Computed values

- YPr2Rb3Se6 [C2/m]: HSE06 (remark: 4f levels left out) calculated E_gap 2.68 eV
- PuCaNa2O4 [P2/m]: HSE06 calculated E_gap 3.46 eV
- PuNa2SbTe4 [P2/m]: HSE06 calculated E_gap 1.21 eV
- Mo3ThK2O12 [C2/c]: r2SCAN calculated E_gap 3.99 eV
- MoO3 [Pna2_1]: GW (G0W0 from r²SCAN) calculated E_gap 3.37 eV [experimental value: MoO3 (orthorhombic alpha-MoO3, Pnma): band gap = 3.2 eV]
- SnCdBrCl3 [Cmcm]: HSE06 calculated E_gap 3.25 eV
- NaCr3V2Se8 [C2/m]: HSE06 calculated E_gap 0.50 eV
- V10BaO15 [Cmce]: HSE06 calculated E_gap 1.85 eV